Calculated properties

CdCN2 (space group R-3m) by DFT-PBEsol -> cell volume per atom 13.1 Å³ per atom [expt.: volume 13.10 Å³/atom (diffraction)]
BiPdMg (space group F-43m, #216) by DFT-r2SCAN -> cell volume per atom 22.5 Å³ per atom